{"compound": "NO2", "space_group": "P-1", "method": "rVV10", "lowest optical phonon frequency at Γ (imaginary shown as negative) [1/cm]": 67.68}
{"compound": "orthorhombic AlAgO2", "system": "shear strain of +3.6% between the [001] and [010] directions", "method": "r2SCAN meta-GGA", "lowest optical phonon frequency at Γ (imaginary shown as negative) [1/cm]": 49.31, "mean clamped-ion dielectric constant": 3.861, "orientationally averaged refractive index in the long-wavelength limit": 1.965}
{"compound": "MoP", "space_group": "P-6m2", "method": "PET-OMat-S (machine-learned potential)", "lowest optical phonon frequency at Γ (imaginary shown as negative) [1/cm]": 372.1}
{"compound": "Al4P3Sb", "space_group": "R3m", "system": "+2.4% uniaxial strain along [0001]", "method": "r2SCAN meta-GGA", "lowest optical phonon frequency at Γ (imaginary shown as negative) [1/cm]": 60.95, "orientation-averaged phonon thermal conductivity at room temperature [W m⁻¹ K⁻¹]": 33.76, "lattice thermal conductivity perpendicular to the c axis at room temperature [W m⁻¹ K⁻¹]": 43.51, "isotopically pure lattice thermal conductivity κ_pure at room temperature, averaged over x, y and z [W m⁻¹ K⁻¹]": 34.12}
{"compound": "Ta3TiSi2", "space_group": "Fmm2", "system": "+1.5% biaxial strain parallel to (001), zero out-of-plane strain", "method": "r2SCAN meta-GGA", "lowest optical phonon frequency at Γ (imaginary shown as negative) [1/cm]": 108.4}
{"compound": "MoTiW2Te8", "space_group": "P-6m2", "method": "rVV10", "lowest optical phonon frequency at Γ (imaginary shown as negative) [1/cm]": 13.55}
{"compound": "RbKBr2", "space_group": "Fm-3m", "method": "DFT (PBEsol)", "lowest optical phonon frequency at Γ (imaginary shown as negative) [1/cm]": 79.84}
{"compound": "AcSr2NaTe2Se2", "space_group": "P2/m", "system": "uniaxial strain ε = +2% along [010]", "method": "r2SCAN meta-GGA", "lowest optical phonon frequency at Γ (imaginary shown as negative) [1/cm]": 44.36, "mean clamped-ion dielectric constant": 5.250, "orientationally averaged refractive index in the long-wavelength limit": 2.291}
{"compound": "Ru4ZrMg", "space_group": "F-43m", "system": "(001)-plane biaxial strain: +2%", "method": "DFT (PBEsol)", "lowest optical phonon frequency at Γ (imaginary shown as negative) [1/cm]": 77.53}
{"compound": "Al4N3P", "space_group": "Cm", "system": "+2.25% shear strain between [010] and [100]", "method": "r2SCAN meta-GGA", "lowest optical phonon frequency at Γ (imaginary shown as negative) [1/cm]": 159.8}
{"compound": "TiAs", "space_group": "P-6m2", "method": "HSE12s", "lowest optical phonon frequency at Γ (imaginary shown as negative) [1/cm]": 243.6}
{"compound": "AuTa5", "space_group": "Cmmm", "method": "r2SCAN meta-GGA", "lowest optical phonon frequency at Γ (imaginary shown as negative) [1/cm]": 80.62}
{"compound": "Zn2HgSeTe2", "space_group": "P3m1", "method": "r2SCAN meta-GGA", "lowest optical phonon frequency at Γ (imaginary shown as negative) [1/cm]": 23.27, "orientation-averaged phonon thermal conductivity at room temperature [W m⁻¹ K⁻¹]": 1.333, "lattice thermal conductivity perpendicular to the c axis at room temperature [W m⁻¹ K⁻¹]": 1.545, "c-axis lattice thermal conductivity at room temperature [W m⁻¹ K⁻¹]": 0.910, "isotopically pure lattice thermal conductivity κ_pure at room temperature, averaged over x, y and z [W m⁻¹ K⁻¹]": 1.347}
{"compound": "TlAsTe2", "space_group": "R3m", "method": "LC-ωPBE+SOC", "lowest optical phonon frequency at Γ (imaginary shown as negative) [1/cm]": -125.3}
{"compound": "NiMnFe", "space_group": "I4mm", "system": "using the FePdNi cell parameters", "method": "r2SCAN meta-GGA", "lowest optical phonon frequency at Γ (imaginary shown as negative) [1/cm]": 182.2}
{"compound": "PbSrSO6", "space_group": "P312", "method": "PET-OMat-S (machine-learned potential)", "lowest optical phonon frequency at Γ (imaginary shown as negative) [1/cm]": 84.18}
{"compound": "ordered In0.5Ga0.5P", "space_group": "P3m1", "system": "at 1.5 GPa", "method": "DFT (PBEsol)", "lowest optical phonon frequency at Γ (imaginary shown as negative) [1/cm]": 58.36, "orientation-averaged phonon thermal conductivity at room temperature [W m⁻¹ K⁻¹]": 40.08, "lattice thermal conductivity perpendicular to the c axis at room temperature [W m⁻¹ K⁻¹]": 42.33, "c-axis lattice thermal conductivity at room temperature [W m⁻¹ K⁻¹]": 35.59, "isotopically pure lattice thermal conductivity κ_pure at room temperature, averaged over x, y and z [W m⁻¹ K⁻¹]": 41.29}
{"compound": "Ag3Zr2", "space_group": "P4/nmm", "system": "(100)-plane biaxial strain: -1%", "method": "r2SCAN meta-GGA", "lowest optical phonon frequency at Γ (imaginary shown as negative) [1/cm]": 53.28}
{"compound": "Zn2PdBa", "space_group": "R-3m", "system": "(0001)-plane biaxial strain: +1.2%", "method": "HSE06 hybrid DFT", "lowest optical phonon frequency at Γ (imaginary shown as negative) [1/cm]": 47.74}
{"compound": "PtMnO3", "space_group": "R-3", "method": "CHGNet 0.3.0 (machine-learned potential)", "lowest optical phonon frequency at Γ (imaginary shown as negative) [1/cm]": 120.0}
{"compound": "ScCN2F", "space_group": "Cmcm", "method": "PET-OMAD-S (machine-learned potential)", "lowest optical phonon frequency at Γ (imaginary shown as negative) [1/cm]": 146.1}
{"compound": "ordered Ga0.8Al0.2P0.4As0.6", "space_group": "R3m", "system": "(0001)-plane biaxial strain: +1.5%", "method": "r2SCAN meta-GGA", "lowest optical phonon frequency at Γ (imaginary shown as negative) [1/cm]": 48.97}
{"compound": "Ti4NbWAl6", "space_group": "C2/m", "method": "DFT (PBEsol)", "lowest optical phonon frequency at Γ (imaginary shown as negative) [1/cm]": 80.08}
{"compound": "Ru2Si3", "space_group": "P63/mmc", "method": "PET-OMat-S (machine-learned potential)", "lowest optical phonon frequency at Γ (imaginary shown as negative) [1/cm]": 94.95}
{"compound": "ScZrY2P2", "space_group": "Immm", "system": "(001)-plane biaxial strain: +0.8%", "method": "DFT (PBEsol)", "lowest optical phonon frequency at Γ (imaginary shown as negative) [1/cm]": 120.6}
{"compound": "SrAs3", "space_group": "C2/m", "system": "on the lattice of SrP3", "method": "MACE-MPA-0 (machine-learned potential)", "lowest optical phonon frequency at Γ (imaginary shown as negative) [1/cm]": 65.57}
{"compound": "GaLa3", "space_group": "I4/mmm", "method": "DFT (PBEsol)", "lowest optical phonon frequency at Γ (imaginary shown as negative) [1/cm]": 45.20}
{"compound": "CdAg2SiSeTe3", "space_group": "Cm", "system": "(100)-plane biaxial strain: -3.6%", "method": "PET-OMat-S (machine-learned potential)", "lowest optical phonon frequency at Γ (imaginary shown as negative) [1/cm]": 18.29}
{"compound": "Cd3Be2SeS4", "space_group": "Cm", "method": "r2SCAN meta-GGA", "lowest optical phonon frequency at Γ (imaginary shown as negative) [1/cm]": 41.80, "mean clamped-ion dielectric constant": 5.530, "orientationally averaged refractive index in the long-wavelength limit": 2.352}
{"compound": "NaSbTe2", "space_group": "R-3m", "method": "r2SCAN meta-GGA", "lowest optical phonon frequency at Γ (imaginary shown as negative) [1/cm]": 60.56, "c-axis lattice thermal conductivity at room temperature [W m⁻¹ K⁻¹]": 0.652, "experiment": "NaSbTe2 (alloy, Fm-3m): thermal conductivity = 0.75 W/(m K) (300 K)"}
{"compound": "InRu3V2", "space_group": "P4/mmm", "method": "PET-MAD-S 1.6 (machine-learned potential)", "lowest optical phonon frequency at Γ (imaginary shown as negative) [1/cm]": 82.56}
{"compound": "SnAu4Sb", "space_group": "P4mm", "method": "r2SCAN meta-GGA", "remark": "doubtful: it relaxed to a cell whose proportions differ from the given one's by over 8%", "lowest optical phonon frequency at Γ (imaginary shown as negative) [1/cm]": 26.74}